| compound | space group | system | theory | remark | result | experiment |
|---|---|---|---|---|---|---|
| LiOH | P4/nmm | two-dimensional structure, 2 ML | HSE06@PBE | - | computed smallest direct gap 5.557 eV | - |
| Ti₂Cu | I4/mmm | - | WC | doubtful: it includes the strain energy of another functional's geometry | energy of formation -0.13 eV per atom | formation enthalpy -24.6 kJ/mol (calorimetry) |
| FeCl₂ | R-3m | two-dimensional structure, 1 ML | rev-vdW-DF2 | - | work function 5.69 eV | - |
| CaMgTe₄ | P2₁/c | - | PBEsol | doubtful | mean electron mass 0.86 electron masses | - |